Calculated properties

AlBN2 in P-4m2, -1.5% uniaxial strain along [100]; PET-OMat-S (machine-learned potential); volume per atom: 8.0 Å³ per atom
CuGa2AsS2 in I-4m2, -2% uniaxial strain along [100]; DFT-HSE06; volume per atom: 20.1 Å³ per atom
LiPdIn2 in Fm-3m; DFT-PBEsol; volume per atom: 17.3 Å³ per atom
zinc-blende BeS; DFT-PBEsol; volume per atom: 14.2 Å³ per atom
orthorhombic ordered RhCd0.5Zn1.5 in Cmmm; DFT-r2SCAN; volume per atom: 14.4 Å³ per atom
tetragonal In2CdZr in P4/mmm; DFT-HSE06; volume per atom: 21.6 Å³ per atom
orthorhombic ZrBaF6 in Cmme; PET-OMat-S (machine-learned potential); volume per atom: 15.6 Å³ per atom; vs experiment: volume 15.02 Å³/atom (293 K, diffraction)
Ga5N2As3 in R3m, at 12 GPa; PBEsol+D3; volume per atom: 16.1 Å³ per atom
cubic InFe2Nb in Fm-3m, +2% biaxial strain in the (110) plane; OFR2; volume per atom: 14.2 Å³ per atom
tetragonal AuNi2W in P4/mmm; DFT-r2SCAN; volume per atom: 13.5 Å³ per atom
C54 TiGe2 in Fddd, -1% uniaxial strain along [001]; DFT (LDA); volume per atom: 15.1 Å³ per atom; vs experiment: unstrained TiGe2 (Fddd): volume 15.97 Å³/atom (diffraction)
α-W2C in P-3m1; BEEF-vdW; volume per atom: 12.7 Å³ per atom
monoclinic ordered Ga0.2In0.8As in Cm; DFT-r2SCAN; volume per atom: 27.3 Å³ per atom
Ba2Pt in R-3m; DFT-r2SCAN; volume per atom: 46.0 Å³ per atom
orthorhombic Ni3PdSi4 in Amm2; DFT-PBEsol; volume per atom: 12.0 Å³ per atom
tetragonal HfSc2Zn in P4/mmm; DFT-HSE06; volume per atom: 21.3 Å³ per atom
Hf2Ge in I4/mcm, +1% uniaxial strain along [110]; DFT (LDA); volume per atom: 18.5 Å³ per atom
tetragonal OsCeSi3 in I4mm; DFT-r2SCAN; volume per atom: 17.6 Å³ per atom
orthorhombic ordered Zr0.5Ti0.5VN2 in Pmmm; DFT-r2SCAN; volume per atom: 9.8 Å³ per atom
rhombohedral In2SrP2 in R-3m; DFT-PBEsol; volume per atom: 25.7 Å³ per atom; vs experiment: In2SrP2 (P63/mmc): volume 25.86 Å³/atom (90 K, diffraction)
ZrNiCuAl in F-43m; WC; volume per atom: 14.3 Å³ per atom
tetragonal ordered Mg0.4Cd0.2Zn0.4Te in I-4m2; DFT-PBEsol; volume per atom: 31.3 Å³ per atom
trigonal ordered Sr0.5Ca0.5AuGa in P-3m1; DFT-HSE06; volume per atom: 23.6 Å³ per atom
rock-salt ZnO in Fm-3m; PET-OMat-S (machine-learned potential); volume per atom: 10.2 Å³ per atom; vs experiment: ZnO (P63mc): volume 11.90 Å³/atom (298 K, diffraction)